Simulation summary

Al2 Ga1 In2 Sb5 (space group R3m) by PET-MAD-S 1.6 (machine-learned potential) → elastic stiffness constant C44 21.08 GPa
ordered Si0.5Ge0.5 (space group P3m1), uniaxial strain ∥ [0001]: -2% by PET-OMAD-S (machine-learned potential) → E_strained − E_unstrained 3.573 meV atom⁻¹, uniaxial stress (+ tensile, − compressive) -2.716 GPa
Hf1 N5 V4 (space group Immm), lattice parameters set to HfTi4N5 values by PBE → D(E) averaged from about 0.2 eV below to about 0.2 eV above EF 0.773 states/eV per atom
calcite-type indium orthoborate by PET-OMat-S (machine-learned potential) → incompressibility 149 GPa [lab value: bulk modulus = 158 GPa (synchrotron powder XRD in a diamond anvil cell at room temperature)]
Sr2N (distrontium nitride) (space group R-3m) by r2SCAN → average volume per atom 29.9 Å^3/atom
B2 RuNb (space group Pm-3m) by WC → D(E) averaged from about 0.2 eV below to about 0.2 eV above EF 1.594 states/eV per atom, average band velocity magnitude at EF 3.080 10⁵ m/s
Co2 Ni3 Si10 (space group I4/mmm) by PBEsol → D(E) averaged from about 0.4 eV below to about 0.4 eV above EF 0.181 states/eV per atom
Ge1 Si5 (space group P3m1), +0.75% (0001) biaxial strain by optB88-vdW → E_strained − E_unstrained 1.473 meV atom⁻¹, average of the two in-plane principal stresses (tension taken as positive) 1.484 GPa
AuCl (gold monochloride), freestanding sheet, isotropic in-plane strain of +0.5% by PBE+D3 (remark: doubtful) → hole effective mass (harmonic mean over directions) 0.564 m₀
hcp elemental iron by PET-OMat-S (machine-learned potential) → average volume per atom 10.2 Å^3/atom [lab value: Fe (Im-3m): volume = 11.77 Å³/atom (300 K, diffraction)]
SrBiCuO3 (space group Cmcm) by PBEsol → conduction-band effective mass 0.43 m₀
ScGa2AlN4 (space group P-42m), -0.5% biaxial strain in the (001) plane by PBE → computed bandgap energy 2.69 eV
Cu1 Ga1 I4 (space group P2/m) by PBE+D3(BJ) → average volume per atom 30.3 Å^3/atom [lab value: Cu1 Ga1 I4 (I-4): volume = 35.91 Å³/atom (diffraction)]
Si2CGe (space group P3m1) by PBE+D3 → computed bandgap energy 0.00 eV
Fe3 Ni1 P4 (space group Pm) by PBEsol → cell parameter a 5.002 angstrom, lattice parameter b 3.223 angstrom, unit-cell edge length c 5.589 angstrom, density ρ 6.451 g/cm3, mean nearest-neighbour distance 2.205 angstrom, angle between the a and c axes of the conventional cell 90.30 degrees
Ba2 Li1 O6 Re1 (space group Fm-3m), lattice parameters set to LiSr2ReO6 values by HSE06@PBE → computed direct band gap 3.683 eV
Sn1 Ti1 Zn1 (space group P63/mmc) by RPBE (remark: doubtful: it includes the strain energy of another functional's geometry) → ΔEf -0.09 eV/atom
Fe1 Pt3 (space group P4/mmm), ε_biax = +3.6% in the (001) plane, all other strains zero by LDA (VWN) → magnetization M 0.00 μ_B/atom [lab value: unstrained Fe1 Pt3 (disordered, Fm-3m): saturation moment per atom = 1 μB (disordered by plastic deformation, 24.9 at.% Fe)]
ordered Hf0.75Zr0.25N (space group Cmmm) by PBE → D(E) averaged from about 0.2 eV below to about 0.2 eV above EF 0.309 states/eV per atom
ordered MgS0.6Te0.4 (space group R3m) by r2SCAN → lowest ω_opt(Γ) (< 0 if imaginary) 30.49 cm⁻¹
Mo1 Se6 Te1 (space group Pmm2) by r2SCAN → computed bandgap energy 0.00 eV
rocksalt hafnium mononitride (space group Fm-3m) by BLYP → average volume per atom 12.1 Å^3/atom [lab value: volume = 11.53 Å³/atom (diffraction)]
Al1 Ga1 In1 O6 Sc1 (space group Cm), +1.5% (001) biaxial strain by PBE → computed bandgap energy 2.55 eV
ordered Al0.25Ga0.75N (space group Pc) by vdW-DF-cx → conduction-band effective mass 0.20 m₀
As1 Bi1 S6 Sn1 Tl2 (space group P3), lattice parameters set to K2BiAsSnS6 values by r2SCAN → mean nearest-neighbour distance 2.555 angstrom, average distance from the Tl site to its 11 nearest neighbors 3.585 angstrom
As1 Ca2 Cd2 I2 Sb1 (space group Fmm2), shear strain of +1.2% between the [001] and [100] directions by GLLB-SC → computed direct band gap 2.463 eV
Cd1 Mn1 S1 Se1 (space group Cm), shear strain of +1.2% between the [010] and [001] directions by PBEsol → magnetization M 0.00 μ_B/atom
Hf1 Zn2 (space group Fd-3m), lattice parameters set to HfW2 values by SevenNet-l3i5 (machine-learned potential) (remark: without LO-TO splitting) → highest Γ-point phonon frequency 193 cm⁻¹
HfTiV2O8 (space group Cm) by PET-OMat-S (machine-learned potential) → average volume per atom 12.3 Å^3/atom
Al1 As3 Ga2 (space group Imm2), uniaxial [010] strain of +1.6%, laterally clamped by PBEsol → hole effective mass (harmonic mean over directions) 0.086 m₀
Fe1 S1 Se1 Zn1 (space group Cm), lattice parameters set to MnZnSSe values by PBEsol → largest local spin magnetic moment μ_spin 3.193 μB
WMoSe2Te2 (space group P-6m2) by PBE+D3(BJ) → average volume per atom 21.8 Å^3/atom